Relaxed structures from a DFT study of Sc on Mo's site in MoSe2 (P63/mmc)

They can include metastable forms and reference structures, such as a clean host or a free molecule. Learned potentials proposed many of the starting structures, and made any amorphous part.

A periodic cell (Mo37ScSe76, charge -2, atomic moments summing to 0.8 μB), relaxed in r2SCAN+rVV10:
114
Lattice="-11.5687 -8.5875 0 -13.2214 5.725 0 -6.6107 0 -13.0926" pbc="T T T"
Se -16.438 -7.687 -11.494
Se -24.769 -4.78 -11.476
Se -21.466 -4.781 -11.459
Se -14.9 -4.785 -11.459
Se -18.185 -4.661 -11.493
Se -26.4 -1.929 -11.482
Se -23.12 -1.911 -11.476
Se -19.842 -1.855 -11.482
Se -16.529 -1.861 -11.482
Se -13.246 -1.925 -11.476
Se -9.962 -1.938 -11.481
Se -24.809 0.938 -11.476
Se -11.615 0.933 -11.482
Se -8.363 0.899 -11.494
Se -21.497 0.976 -11.476
Se -18.187 0.981 -11.477
Se -14.878 0.954 -11.483
Se -19.838 3.842 -11.459
Se -16.492 3.792 -11.482
Sc -18.186 -6.682 -9.816
Mo -14.808 -6.711 -9.816
Mo -26.416 -3.833 -9.816
Mo -23.123 -3.821 -9.816
Mo -13.24 -3.832 -9.816
Mo -19.844 -3.737 -9.816
Mo -16.525 -3.741 -9.816
Mo -24.771 -0.97 -9.816
Mo -11.602 -0.973 -9.816
Mo -8.33 -1 -9.816
Mo -21.487 -0.925 -9.816
Mo -18.185 -0.919 -9.816
Mo -14.879 -0.938 -9.816
Mo -23.168 1.896 -9.816
Mo -19.841 1.927 -9.816
Mo -16.516 1.902 -9.816
Mo -13.239 1.899 -9.816
Mo -9.99 1.879 -9.816
Mo -18.123 4.726 -9.816
Se -21.466 -4.781 -8.173
Se -14.9 -4.785 -8.172
Se -11.587 -4.788 -8.156
Se -23.12 -1.911 -8.156
Se -13.246 -1.925 -8.155
Se -9.962 -1.939 -8.15
Se -21.497 0.976 -8.156
Se -18.188 0.981 -8.155
Se -19.838 3.841 -8.172
Se -13.201 3.808 -8.155
Se -16.438 -7.687 -8.138
Se -18.185 -4.661 -8.139
Se -26.4 -1.929 -8.15
Se -19.842 -1.855 -8.15
Se -16.529 -1.861 -8.15
Se -11.615 0.933 -8.15
Se -8.363 0.899 -8.137
Se -14.878 0.954 -8.148
Se -16.492 3.792 -8.149
Se -18.178 -6.679 -4.939
Se -14.871 -6.679 -4.933
Se -11.568 -6.679 -4.927
Se -23.137 -3.815 -4.931
Se -19.833 -3.816 -4.935
Se -16.525 -3.816 -4.935
Se -13.22 -3.818 -4.931
Se -9.917 -3.818 -4.93
Se -21.486 -0.954 -4.93
Se -18.179 -0.954 -4.932
Se -14.872 -0.954 -4.931
Se -11.568 -0.954 -4.932
Se -8.263 -0.955 -4.935
Se -4.957 -0.954 -4.935
Se -19.832 1.909 -4.933
Se -16.527 1.909 -4.931
Se -13.221 1.91 -4.931
Se -9.917 1.91 -4.935
Se -14.873 4.773 -4.931
Mo -13.221 -7.633 -3.268
Mo -21.484 -4.77 -3.271
Mo -18.179 -4.77 -3.276
Mo -14.873 -4.771 -3.272
Mo -11.568 -4.77 -3.267
Mo -8.263 -4.77 -3.27
Mo -23.136 -1.908 -3.267
Mo -19.832 -1.908 -3.271
Mo -16.526 -1.909 -3.272
Mo -13.22 -1.909 -3.27
Mo -9.915 -1.908 -3.271
Mo -6.61 -1.908 -3.272
Mo -18.18 0.955 -3.272
Mo -14.873 0.955 -3.271
Mo -11.568 0.955 -3.272
Mo -8.263 0.955 -3.277
Mo -4.957 0.955 -3.275
Mo -16.526 3.818 -3.271
Mo -13.221 3.818 -3.27
Se -14.876 -6.679 -1.61
Se -11.568 -6.679 -1.604
Se -23.137 -3.817 -1.608
Se -19.83 -3.817 -1.612
Se -16.527 -3.817 -1.612
Se -13.222 -3.816 -1.608
Se -9.915 -3.815 -1.608
Se -6.61 -3.816 -1.61
Se -21.483 -0.953 -1.608
Se -18.178 -0.954 -1.612
Se -14.874 -0.954 -1.611
Se -11.568 -0.954 -1.611
Se -8.262 -0.952 -1.614
Se -4.958 -0.952 -1.612
Se -16.527 1.909 -1.612
Se -13.221 1.909 -1.61
Se -9.914 1.908 -1.613
Se -6.61 1.909 -1.616
Se -14.874 4.771 -1.609

A periodic cell (Mo37ScSe76, charge -3), relaxed in r2SCAN+rVV10:
114
Lattice="-11.5687 -8.5875 0 -13.2214 5.725 0 -6.6107 0 -13.0926" pbc="T T T"
Se -16.449 -7.68 -11.511
Se -24.771 -4.782 -11.478
Se -21.466 -4.782 -11.462
Se -14.897 -4.786 -11.461
Se -18.183 -4.679 -11.512
Se -26.409 -1.929 -11.487
Se -23.12 -1.913 -11.479
Se -19.837 -1.869 -11.486
Se -16.53 -1.873 -11.487
Se -13.243 -1.924 -11.478
Se -9.953 -1.932 -11.486
Se -24.806 0.937 -11.478
Se -11.602 0.934 -11.486
Se -8.345 0.907 -11.511
Se -21.494 0.972 -11.479
Se -18.184 0.977 -11.478
Se -14.876 0.953 -11.485
Se -19.836 3.838 -11.462
Se -16.498 3.798 -11.487
Sc -18.183 -6.679 -9.819
Mo -14.81 -6.707 -9.819
Mo -26.42 -3.832 -9.819
Mo -23.125 -3.822 -9.82
Mo -13.235 -3.83 -9.819
Mo -19.846 -3.749 -9.82
Mo -16.519 -3.749 -9.819
Mo -24.774 -0.973 -9.82
Mo -11.596 -0.971 -9.819
Mo -8.32 -1 -9.819
Mo -21.482 -0.931 -9.82
Mo -18.183 -0.926 -9.819
Mo -14.883 -0.941 -9.819
Mo -23.164 1.899 -9.82
Mo -19.839 1.922 -9.819
Mo -16.514 1.905 -9.819
Mo -13.234 1.895 -9.819
Mo -9.983 1.884 -9.819
Mo -18.13 4.727 -9.819
Se -21.466 -4.782 -8.177
Se -14.897 -4.786 -8.177
Se -11.584 -4.788 -8.161
Se -26.408 -1.928 -8.152
Se -23.12 -1.913 -8.161
Se -19.837 -1.869 -8.153
Se -16.531 -1.873 -8.152
Se -13.243 -1.924 -8.161
Se -9.952 -1.932 -8.153
Se -11.602 0.934 -8.152
Se -21.494 0.971 -8.16
Se -18.184 0.976 -8.16
Se -14.877 0.953 -8.153
Se -19.836 3.838 -8.177
Se -16.498 3.799 -8.152
Se -13.202 3.806 -8.16
Se -16.449 -7.68 -8.128
Se -18.183 -4.679 -8.127
Se -8.345 0.906 -8.128
Se -18.178 -6.679 -4.942
Se -14.871 -6.678 -4.936
Se -11.568 -6.679 -4.929
Se -23.137 -3.814 -4.933
Se -19.834 -3.816 -4.937
Se -16.525 -3.817 -4.938
Se -13.22 -3.818 -4.933
Se -9.917 -3.818 -4.932
Se -21.486 -0.954 -4.932
Se -18.18 -0.954 -4.935
Se -14.872 -0.955 -4.933
Se -11.568 -0.955 -4.934
Se -8.262 -0.955 -4.938
Se -4.957 -0.954 -4.937
Se -19.832 1.908 -4.936
Se -16.527 1.909 -4.933
Se -13.221 1.91 -4.933
Se -9.916 1.911 -4.937
Se -14.873 4.773 -4.933
Mo -13.221 -7.632 -3.269
Mo -21.485 -4.769 -3.272
Mo -18.179 -4.77 -3.279
Mo -14.873 -4.77 -3.273
Mo -11.568 -4.77 -3.268
Mo -8.262 -4.77 -3.273
Mo -23.137 -1.908 -3.268
Mo -19.832 -1.908 -3.273
Mo -16.526 -1.909 -3.274
Mo -13.22 -1.909 -3.271
Mo -9.914 -1.908 -3.273
Mo -6.61 -1.909 -3.274
Mo -18.18 0.955 -3.273
Mo -14.873 0.955 -3.273
Mo -11.568 0.955 -3.274
Mo -8.263 0.955 -3.279
Mo -4.956 0.955 -3.277
Mo -16.526 3.818 -3.273
Mo -13.22 3.818 -3.272
Se -14.875 -6.678 -1.611
Se -11.569 -6.679 -1.604
Se -23.138 -3.817 -1.608
Se -19.83 -3.818 -1.613
Se -16.528 -3.818 -1.613
Se -13.222 -3.817 -1.608
Se -9.914 -3.816 -1.609
Se -6.61 -3.816 -1.61
Se -21.483 -0.953 -1.609
Se -18.179 -0.955 -1.613
Se -14.874 -0.954 -1.612
Se -11.567 -0.953 -1.612
Se -8.262 -0.952 -1.615
Se -4.958 -0.952 -1.613
Se -16.526 1.909 -1.612
Se -13.22 1.909 -1.611
Se -9.914 1.908 -1.615
Se -6.61 1.909 -1.618
Se -14.874 4.771 -1.609

A periodic cell (Mo17ScSe36, charge +1), relaxed in HSE06:
54
Lattice="9.916 0 0 4.958 8.5875 0 0 0 13.0926" pbc="T T T"
Se 1.741 0.877 1.623
Se 8.178 0.898 1.618
Se 6.6 3.827 1.639
Se 9.906 3.895 1.61
Se 8.303 6.658 1.601
Se 11.545 6.664 1.622
Se 4.955 0.953 1.651
Se 3.311 3.825 1.652
Se 4.968 6.736 1.665
Mo 3.331 1.919 3.282
Mo 6.56 1.93 3.281
Sc 9.899 1.895 3.285
Mo 4.953 4.802 3.277
Mo 8.256 4.796 3.279
Mo 11.541 4.794 3.28
Mo 6.738 7.585 3.272
Mo 9.914 7.609 3.278
Mo 13.131 7.599 3.272
Se 1.742 0.877 4.935
Se 8.173 0.898 4.939
Se 4.954 0.95 4.905
Se 3.309 3.831 4.906
Se 6.601 3.83 4.917
Se 9.907 3.9 4.949
Se 4.967 6.736 4.885
Se 11.549 6.67 4.931
Se 8.299 6.662 4.953
Se 3.308 1.906 8.182
Se 6.61 1.906 8.182
Se 9.917 1.905 8.182
Se 4.958 4.77 8.184
Se 8.267 4.769 8.182
Se 11.569 4.769 8.181
Se 6.614 7.632 8.183
Se 9.918 7.634 8.184
Se 13.222 7.633 8.181
Mo 1.659 0.958 9.817
Mo 4.963 0.96 9.818
Mo 8.268 0.959 9.816
Mo 3.309 3.821 9.815
Mo 6.616 3.821 9.815
Mo 9.921 3.821 9.815
Mo 4.963 6.687 9.816
Mo 8.268 6.683 9.816
Mo 11.574 6.683 9.815
Se 4.957 4.774 11.448
Se 8.264 4.772 11.448
Se 11.568 4.774 11.45
Se 9.917 7.635 11.449
Se 3.303 1.911 11.453
Se 6.612 1.911 11.451
Se 9.916 1.909 11.45
Se 6.612 7.636 11.451
Se 13.218 7.636 11.45

A periodic cell (Mo17ScSe36, charge +1), relaxed in HSE06 with forces of up to 0.10 eV/Å left:
54
Lattice="9.916 0 0 4.958 8.5875 0 0 0 13.0926" pbc="T T T"
Se 1.745 0.887 1.611
Se 4.968 0.938 1.608
Se 8.187 0.903 1.612
Se 9.905 3.929 1.615
Se 8.29 6.687 1.594
Se 11.547 6.689 1.615
Se 3.288 3.803 1.66
Se 6.621 3.814 1.652
Se 4.959 6.696 1.658
Mo 3.37 1.848 3.273
Mo 6.547 1.881 3.278
Sc 9.914 1.898 3.277
Mo 4.951 4.766 3.272
Mo 11.562 4.846 3.274
Mo 8.24 4.858 3.28
Mo 6.69 7.572 3.275
Mo 9.907 7.634 3.275
Mo 13.154 7.594 3.275
Se 1.749 0.888 4.94
Se 4.965 0.941 4.943
Se 8.184 0.907 4.941
Se 3.287 3.807 4.886
Se 6.615 3.816 4.899
Se 9.904 3.933 4.939
Se 4.955 6.696 4.891
Se 11.549 6.694 4.935
Se 8.288 6.692 4.957
Se 3.305 1.908 8.186
Se 6.611 1.908 8.187
Se 9.917 1.908 8.185
Se 4.958 4.771 8.186
Se 8.263 4.771 8.187
Se 11.569 4.769 8.184
Se 6.611 7.633 8.187
Se 9.916 7.634 8.189
Se 13.222 7.635 8.186
Mo 1.659 0.958 9.819
Mo 4.962 0.96 9.82
Mo 8.268 0.96 9.819
Mo 3.309 3.822 9.818
Mo 6.617 3.822 9.818
Mo 9.921 3.821 9.818
Mo 4.962 6.684 9.819
Mo 8.266 6.684 9.819
Mo 11.576 6.683 9.818
Se 8.263 4.77 11.45
Se 9.918 7.634 11.449
Se 3.304 1.908 11.452
Se 6.611 1.91 11.451
Se 9.916 1.909 11.452
Se 4.957 4.772 11.45
Se 11.57 4.771 11.451
Se 6.61 7.635 11.451
Se 13.22 7.634 11.45

A periodic cell (Mo17ScSe36, charge -1), relaxed in HSE06:
54
Lattice="9.916 0 0 4.958 8.5875 0 0 0 13.0926" pbc="T T T"
Se 1.747 0.899 1.609
Se 4.982 0.945 1.609
Se 8.199 0.917 1.604
Se 6.602 3.824 1.638
Se 9.916 3.919 1.597
Se 8.29 6.671 1.603
Se 11.553 6.701 1.608
Se 3.276 3.807 1.662
Se 4.959 6.703 1.661
Mo 3.38 1.854 3.27
Mo 6.571 1.914 3.27
Sc 9.903 1.918 3.271
Mo 4.944 4.772 3.27
Mo 8.225 4.808 3.27
Mo 11.543 4.857 3.27
Mo 6.698 7.578 3.27
Mo 9.915 7.632 3.27
Mo 13.157 7.61 3.27
Se 1.748 0.898 4.931
Se 4.983 0.943 4.931
Se 8.199 0.915 4.937
Se 3.276 3.806 4.878
Se 6.602 3.823 4.902
Se 9.916 3.918 4.944
Se 4.959 6.702 4.879
Se 8.29 6.67 4.937
Se 11.553 6.7 4.932
Se 3.306 1.908 8.179
Se 6.612 1.909 8.179
Se 9.917 1.909 8.178
Se 4.957 4.771 8.178
Se 8.263 4.77 8.179
Se 11.569 4.771 8.178
Se 6.611 7.633 8.18
Se 9.917 7.635 8.18
Se 13.222 7.635 8.178
Mo 1.658 0.958 9.816
Mo 4.963 0.959 9.816
Mo 8.269 0.959 9.816
Mo 3.309 3.82 9.816
Mo 6.613 3.821 9.816
Mo 9.921 3.82 9.816
Mo 4.961 6.682 9.816
Mo 8.267 6.682 9.816
Mo 11.574 6.683 9.816
Se 3.306 1.908 11.454
Se 6.613 1.909 11.453
Se 9.918 1.908 11.454
Se 4.957 4.771 11.454
Se 8.263 4.77 11.452
Se 11.57 4.771 11.453
Se 6.611 7.633 11.453
Se 9.918 7.633 11.451
Se 13.222 7.634 11.453

A periodic cell (Mo17ScSe36, charge -2, net moment 1 μB), relaxed in HSE06 with forces of up to 0.15 eV/Å left:
54
Lattice="9.916 0 0 4.958 8.5875 0 0 0 13.0926" pbc="T T T"
Se 1.728 0.904 1.605
Se 4.946 0.95 1.62
Se 8.175 0.906 1.614
Se 3.302 3.821 1.646
Se 6.616 3.817 1.648
Se 9.906 3.908 1.592
Se 8.284 6.681 1.609
Se 11.545 6.67 1.62
Se 4.957 6.707 1.661
Mo 3.342 1.905 3.271
Mo 6.546 1.895 3.271
Sc 9.913 1.925 3.271
Mo 4.957 4.777 3.271
Mo 8.24 4.83 3.271
Mo 11.577 4.804 3.271
Mo 6.686 7.59 3.271
Mo 9.903 7.625 3.271
Mo 13.147 7.594 3.271
Se 1.728 0.903 4.937
Se 4.946 0.948 4.923
Se 8.176 0.905 4.928
Se 3.302 3.821 4.897
Se 6.616 3.817 4.894
Se 4.958 6.706 4.882
Se 8.284 6.68 4.933
Se 11.546 6.669 4.922
Se 9.906 3.906 4.95
Se 3.306 1.91 8.177
Se 6.611 1.909 8.177
Se 9.917 1.909 8.175
Se 4.959 4.773 8.176
Se 8.264 4.771 8.178
Se 11.57 4.771 8.177
Se 6.61 7.634 8.177
Se 9.917 7.636 8.178
Se 13.222 7.635 8.176
Mo 1.657 0.958 9.816
Mo 4.962 0.96 9.817
Mo 8.268 0.958 9.816
Mo 3.31 3.821 9.816
Mo 6.614 3.821 9.816
Mo 9.92 3.821 9.816
Mo 4.962 6.683 9.816
Mo 8.267 6.683 9.816
Mo 11.574 6.682 9.816
Se 3.305 1.909 11.456
Se 6.613 1.909 11.456
Se 9.917 1.908 11.457
Se 4.959 4.772 11.456
Se 8.263 4.77 11.454
Se 11.57 4.771 11.455
Se 6.611 7.634 11.454
Se 9.918 7.633 11.454
Se 13.222 7.634 11.455

A periodic cell (Mo17ScSe36, charge -3), relaxed in HSE06:
54
Lattice="9.916 0 0 4.958 8.5875 0 0 0 13.0926" pbc="T T T"
Se 1.734 0.92 1.597
Se 8.208 0.924 1.597
Se 4.975 0.953 1.611
Se 9.927 3.907 1.596
Se 8.285 6.694 1.638
Se 11.575 6.697 1.617
Se 3.305 3.817 1.658
Se 6.63 3.823 1.652
Se 4.972 6.693 1.654
Mo 3.366 1.883 3.273
Mo 6.566 1.899 3.272
Sc 9.919 1.907 3.273
Mo 4.968 4.776 3.273
Mo 8.269 4.816 3.272
Mo 11.576 4.832 3.272
Mo 6.652 7.612 3.274
Mo 9.933 7.645 3.273
Mo 13.194 7.6 3.274
Se 1.736 0.92 4.949
Se 8.209 0.922 4.949
Se 4.976 0.952 4.933
Se 3.305 3.817 4.887
Se 6.631 3.823 4.891
Se 9.927 3.904 4.948
Se 4.972 6.692 4.894
Se 8.286 6.692 4.908
Se 11.575 6.696 4.928
Se 3.319 1.916 8.178
Se 6.625 1.916 8.178
Se 9.93 1.918 8.176
Se 4.971 4.779 8.175
Se 8.276 4.778 8.178
Se 11.582 4.779 8.177
Se 6.622 7.641 8.177
Se 9.929 7.643 8.179
Se 13.236 7.644 8.177
Mo 1.67 0.965 9.818
Mo 4.975 0.967 9.82
Mo 8.281 0.966 9.819
Mo 3.323 3.828 9.819
Mo 6.626 3.828 9.819
Mo 9.933 3.829 9.82
Mo 4.974 6.689 9.819
Mo 8.278 6.689 9.819
Mo 11.587 6.69 9.818
Se 3.318 1.916 11.461
Se 6.627 1.916 11.461
Se 9.931 1.916 11.461
Se 4.972 4.778 11.463
Se 8.275 4.778 11.46
Se 11.583 4.779 11.46
Se 6.623 7.641 11.46
Se 9.93 7.64 11.459
Se 13.236 7.642 11.46

A periodic cell (Mo17ScSe36, charge -1), relaxed in HSE06:
54
Lattice="9.916 0 0 4.958 8.5875 0 0 0 13.0926" pbc="T T T"
Se 1.741 0.896 1.619
Se 8.171 0.901 1.612
Se 4.951 0.951 1.627
Se 3.308 3.822 1.642
Se 6.629 3.816 1.648
Se 9.91 3.925 1.623
Se 4.963 6.703 1.649
Se 8.287 6.692 1.607
Se 11.555 6.679 1.621
Mo 3.34 1.901 3.269
Mo 6.554 1.892 3.27
Sc 9.902 1.896 3.269
Mo 4.965 4.778 3.269
Mo 8.258 4.847 3.27
Mo 11.578 4.811 3.27
Mo 6.678 7.588 3.268
Mo 9.912 7.629 3.27
Mo 13.169 7.589 3.269
Se 1.742 0.894 4.918
Se 4.951 0.949 4.913
Se 8.172 0.9 4.927
Se 3.308 3.821 4.897
Se 6.629 3.815 4.892
Se 9.91 3.923 4.918
Se 4.964 6.703 4.889
Se 8.286 6.692 4.932
Se 11.557 6.678 4.918
Se 3.306 1.909 8.178
Se 6.611 1.909 8.178
Se 9.917 1.909 8.178
Se 4.959 4.771 8.179
Se 8.264 4.771 8.179
Se 11.569 4.771 8.178
Se 6.611 7.634 8.18
Se 9.918 7.636 8.18
Se 13.222 7.634 8.178
Mo 1.657 0.958 9.816
Mo 4.962 0.96 9.816
Mo 8.267 0.958 9.816
Mo 3.309 3.821 9.816
Mo 6.615 3.82 9.816
Mo 9.92 3.821 9.816
Mo 4.962 6.683 9.816
Mo 8.268 6.683 9.816
Mo 11.574 6.683 9.816
Se 3.305 1.909 11.454
Se 6.611 1.908 11.454
Se 9.917 1.909 11.454
Se 4.958 4.771 11.453
Se 8.264 4.771 11.452
Se 11.57 4.771 11.454
Se 6.611 7.634 11.453
Se 9.919 7.635 11.453
Se 13.222 7.634 11.454

A periodic cell (Mo17ScSe36, charge +1, net moment 2 μB), relaxed in HSE06:
54
Lattice="9.916 0 0 4.958 8.5875 0 0 0 13.0926" pbc="T T T"
Se 1.745 0.897 1.603
Se 4.964 0.937 1.609
Se 8.193 0.912 1.604
Se 9.913 3.927 1.602
Se 8.283 6.693 1.6
Se 11.556 6.695 1.606
Se 3.287 3.807 1.655
Se 6.625 3.812 1.655
Se 4.961 6.693 1.656
Mo 3.362 1.862 3.273
Mo 6.549 1.871 3.27
Sc 9.913 1.906 3.271
Mo 4.951 4.765 3.272
Mo 11.555 4.846 3.271
Mo 8.265 4.852 3.271
Mo 6.68 7.593 3.272
Mo 9.918 7.635 3.272
Mo 13.157 7.597 3.274
Se 1.741 0.9 4.94
Se 4.963 0.94 4.934
Se 8.192 0.915 4.939
Se 3.285 3.81 4.888
Se 6.625 3.814 4.888
Se 9.913 3.932 4.939
Se 4.96 6.694 4.888
Se 8.283 6.694 4.943
Se 11.555 6.697 4.936
Se 3.306 1.905 8.181
Se 6.611 1.906 8.181
Se 9.917 1.907 8.181
Se 4.958 4.769 8.182
Se 8.264 4.769 8.181
Se 11.569 4.769 8.18
Se 6.612 7.633 8.183
Se 9.917 7.634 8.183
Se 13.222 7.633 8.181
Mo 1.658 0.959 9.816
Mo 4.963 0.959 9.815
Mo 8.268 0.959 9.814
Mo 3.309 3.82 9.814
Mo 6.616 3.821 9.814
Mo 9.921 3.821 9.813
Mo 4.963 6.684 9.814
Mo 8.268 6.684 9.814
Mo 11.574 6.683 9.813
Se 3.305 1.91 11.449
Se 6.611 1.91 11.448
Se 9.916 1.91 11.448
Se 4.957 4.771 11.447
Se 8.264 4.772 11.446
Se 11.567 4.773 11.447
Se 6.61 7.635 11.447
Se 9.917 7.635 11.446
Se 13.22 7.635 11.447

A periodic cell (Mo17ScSe36, net moment 1 μB), relaxed in HSE06 with forces of up to 0.11 eV/Å left:
54
Lattice="9.916 0 0 4.958 8.5875 0 0 0 13.0926" pbc="T T T"
Se 1.731 0.9 1.604
Se 4.951 0.945 1.617
Se 8.176 0.903 1.605
Se 3.296 3.817 1.649
Se 9.907 3.914 1.611
Se 8.281 6.69 1.611
Se 11.543 6.686 1.608
Se 6.619 3.813 1.65
Se 4.952 6.702 1.654
Mo 3.347 1.885 3.273
Mo 6.544 1.883 3.274
Sc 9.906 1.891 3.275
Mo 4.954 4.77 3.273
Mo 8.266 4.836 3.273
Mo 11.561 4.827 3.273
Mo 6.671 7.601 3.273
Mo 9.913 7.63 3.273
Mo 13.148 7.591 3.273
Se 1.734 0.898 4.942
Se 4.951 0.943 4.929
Se 8.175 0.902 4.942
Se 3.297 3.817 4.897
Se 6.619 3.812 4.896
Se 9.908 3.913 4.936
Se 4.952 6.701 4.891
Se 8.281 6.69 4.935
Se 11.544 6.685 4.938
Se 3.306 1.909 8.178
Se 6.611 1.909 8.178
Se 9.917 1.909 8.177
Se 4.959 4.772 8.178
Se 8.265 4.771 8.178
Se 11.569 4.771 8.178
Se 6.612 7.634 8.179
Se 9.917 7.635 8.179
Se 13.222 7.635 8.178
Mo 1.657 0.959 9.814
Mo 4.962 0.961 9.814
Mo 8.267 0.959 9.814
Mo 3.31 3.821 9.814
Mo 6.615 3.821 9.814
Mo 9.921 3.821 9.814
Mo 4.962 6.684 9.814
Mo 8.268 6.684 9.814
Mo 11.574 6.684 9.814
Se 6.611 1.91 11.45
Se 4.959 4.772 11.45
Se 8.264 4.772 11.449
Se 11.569 4.772 11.449
Se 6.612 7.635 11.45
Se 9.917 7.635 11.449
Se 13.221 7.635 11.45
Se 3.306 1.91 11.45
Se 9.917 1.909 11.45

A periodic cell (Mo17ScSe36, charge +1), relaxed in DD-RSH-CAM:
54
Lattice="9.916 0 0 4.958 8.5875 0 0 0 13.0926" pbc="T T T"
Se 1.742 0.877 1.617
Se 8.177 0.897 1.613
Se 6.6 3.826 1.639
Se 9.906 3.895 1.606
Se 8.302 6.659 1.602
Se 11.546 6.663 1.623
Se 4.955 0.954 1.652
Se 3.312 3.825 1.651
Se 4.969 6.734 1.662
Mo 3.327 1.919 3.282
Mo 6.562 1.929 3.281
Sc 9.9 1.894 3.286
Mo 4.954 4.802 3.277
Mo 8.256 4.796 3.279
Mo 11.543 4.791 3.28
Mo 6.733 7.586 3.272
Mo 9.914 7.609 3.278
Mo 13.136 7.6 3.271
Se 1.742 0.877 4.941
Se 8.173 0.897 4.944
Se 4.954 0.952 4.904
Se 3.31 3.832 4.907
Se 6.602 3.83 4.917
Se 4.967 6.735 4.887
Se 11.55 6.671 4.93
Se 9.907 3.901 4.953
Se 8.298 6.663 4.953
Se 3.308 1.905 8.182
Se 6.61 1.905 8.182
Se 9.917 1.904 8.181
Se 4.957 4.77 8.183
Se 8.267 4.769 8.181
Se 11.568 4.768 8.18
Se 6.614 7.632 8.182
Se 9.917 7.634 8.184
Se 13.222 7.633 8.181
Mo 1.659 0.958 9.816
Mo 4.963 0.96 9.818
Mo 8.268 0.959 9.816
Mo 3.309 3.821 9.815
Mo 6.616 3.82 9.814
Mo 9.921 3.821 9.815
Mo 4.963 6.687 9.816
Mo 8.268 6.683 9.816
Mo 11.574 6.683 9.815
Se 4.957 4.774 11.448
Se 8.263 4.772 11.448
Se 11.567 4.774 11.45
Se 9.917 7.635 11.45
Se 3.302 1.911 11.453
Se 6.612 1.911 11.452
Se 9.916 1.909 11.451
Se 6.612 7.636 11.451
Se 13.218 7.636 11.451

A periodic cell (Mo17ScSe36, charge +1), relaxed in DD-RSH-CAM:
54
Lattice="9.916 0 0 4.958 8.5875 0 0 0 13.0926" pbc="T T T"
Se 1.746 0.886 1.608
Se 4.968 0.939 1.609
Se 8.187 0.903 1.608
Se 6.62 3.815 1.65
Se 9.904 3.929 1.611
Se 8.29 6.686 1.594
Se 11.548 6.689 1.616
Se 3.289 3.803 1.659
Se 4.96 6.697 1.657
Mo 3.367 1.851 3.273
Mo 6.55 1.884 3.278
Sc 9.914 1.897 3.278
Mo 4.95 4.768 3.272
Mo 11.56 4.842 3.274
Mo 8.241 4.854 3.28
Mo 6.691 7.573 3.275
Mo 9.907 7.634 3.275
Mo 13.155 7.594 3.275
Se 1.75 0.887 4.944
Se 4.965 0.942 4.942
Se 8.184 0.907 4.946
Se 3.288 3.808 4.888
Se 6.614 3.817 4.901
Se 9.903 3.933 4.943
Se 4.955 6.697 4.892
Se 11.549 6.693 4.935
Se 8.288 6.691 4.957
Se 3.305 1.908 8.185
Se 6.611 1.907 8.186
Se 9.916 1.908 8.184
Se 4.958 4.771 8.185
Se 8.263 4.77 8.186
Se 11.569 4.769 8.183
Se 6.611 7.632 8.186
Se 9.916 7.634 8.188
Se 13.222 7.635 8.185
Mo 1.659 0.958 9.819
Mo 4.962 0.96 9.819
Mo 8.268 0.961 9.819
Mo 3.309 3.822 9.818
Mo 6.617 3.822 9.818
Mo 9.921 3.821 9.818
Mo 4.962 6.684 9.819
Mo 8.266 6.684 9.819
Mo 11.576 6.683 9.817
Se 9.918 7.633 11.449
Se 3.304 1.908 11.453
Se 6.611 1.91 11.452
Se 9.916 1.909 11.453
Se 4.956 4.771 11.451
Se 8.263 4.77 11.451
Se 11.569 4.771 11.452
Se 6.61 7.635 11.453
Se 13.22 7.634 11.451

A periodic cell (Mo17ScSe36, net moment 3 μB), relaxed in DD-RSH-CAM:
54
Lattice="9.916 0 0 4.958 8.5875 0 0 0 13.0926" pbc="T T T"
Se 1.739 0.902 1.595
Se 4.964 0.939 1.601
Se 8.193 0.915 1.599
Se 9.913 3.925 1.594
Se 8.284 6.694 1.6
Se 11.555 6.697 1.601
Se 3.288 3.809 1.654
Se 6.623 3.814 1.652
Se 4.96 6.693 1.652
Mo 3.367 1.864 3.27
Mo 6.547 1.873 3.27
Sc 9.917 1.91 3.27
Mo 4.952 4.766 3.27
Mo 8.261 4.848 3.27
Mo 11.56 4.848 3.27
Mo 6.676 7.593 3.27
Mo 9.919 7.636 3.27
Mo 13.157 7.595 3.269
Se 1.74 0.901 4.945
Se 4.964 0.937 4.938
Se 8.193 0.914 4.94
Se 3.288 3.809 4.886
Se 6.624 3.814 4.888
Se 9.913 3.924 4.946
Se 4.96 6.692 4.888
Se 8.285 6.694 4.94
Se 11.556 6.696 4.939
Se 3.306 1.908 8.18
Se 6.611 1.908 8.18
Se 9.917 1.908 8.179
Se 4.958 4.771 8.179
Se 8.263 4.771 8.18
Se 11.569 4.77 8.179
Se 6.61 7.633 8.18
Se 9.916 7.634 8.181
Se 13.223 7.634 8.18
Mo 1.657 0.958 9.816
Mo 4.962 0.96 9.816
Mo 8.268 0.959 9.816
Mo 3.31 3.821 9.816
Mo 6.614 3.821 9.816
Mo 9.92 3.821 9.816
Mo 4.962 6.683 9.816
Mo 8.266 6.683 9.816
Mo 11.574 6.683 9.816
Se 3.305 1.909 11.453
Se 6.612 1.909 11.452
Se 9.916 1.909 11.453
Se 4.958 4.771 11.453
Se 8.263 4.771 11.451
Se 11.569 4.771 11.452
Se 6.61 7.633 11.452
Se 9.917 7.633 11.451
Se 13.221 7.634 11.452
